compound & space group & case & measured & theory & result \\
\hline
Br1 Cl8 Na1 Ti2 & P2$_1$/m & - & - & r²SCAN+U+rVV10 & modulus of elasticity in shear 9 GPa; tensile modulus 22 GPa \\
N3 O1 Zr4 & Pm$\bar{3}$m & - & - & r2SCAN meta-GGA & modulus of elasticity in shear 137 GPa; tensile modulus 348 GPa \\
Cr1 Fe1 O8 Rb4 & P2$_1$/m & - & - & r²SCANh & theoretical direct gap E$_g$^dir 3.20 eV; density 3.75 g/cm^3; energy relative to the most stable decomposition products 0 meV/atom \\
LaBiO4 & C2/c & temperature: 300 & - & Boltzmann equation in the hybrid HSE06 & average κ$_L$ at room temperature (HSE06, BTE) 2.46 W/mK; HSE06 Boltzmann-transport lattice thermal conductivity κ$_l$ along the poorest-conducting direction at room temperature 2.11 W/mK; κ$_{ph}$ anisotropy ratio (max/min, 300 K, HSE06-BTE) 1.36; HSE06-BTE average phonon linewidth normalized by frequency at room temperature 3.93 %; relative weight of the Wigner coherence term in κ$_{lat}$ at room temperature (BTE with the HSE06 hybrid functional) 14.83 % \\
Al1 F12 Mn2 Na5 & P$\bar{1}$ & - & - & r²SCAN+U & modulus of elasticity in shear 25 GPa; tensile modulus 65 GPa \\
ordered Hf$_{0.5}$Ti$_{0.5}$Os & Fm$\bar{3}$m & spin-orbit: if heavy & - & Ziman's formula (on r²SCAN's electron-phonon coupling, with PBEsol's spin-orbit correction) & phonon-limited TCR at room temperature (r2SCAN, including any SOC correction) 0.376 % per K \\
As3 Sb4 Sn1 & Pm & - & - & r2SCAN meta-GGA & transport spin polarisation P$_t$ (negative for minority spin) 0.00 %; smallest unscreened plasma frequency for any polarisation direction 3.01 eV; largest principal plasma frequency 3.70 eV; bulk resistivity times mean free path, ρ$_{0λ}$ 34.2 10⁻¹⁶ Ω m²; ρ$_{0λ}$ along the optimal transport axis 30.8 10⁻¹⁶ Ω m²; (ρλ)_max (worst axis) 42.6 10⁻¹⁶ Ω m² \\
zinc-blende CdTe & F-43m & temperature: 300 & thermal conductivity = 7.5 W/(m K) (300 K) & HSE06 hybrid DFT & κ$_L$,c (300 K, BTE, HSE06) 6.83 W/mK \\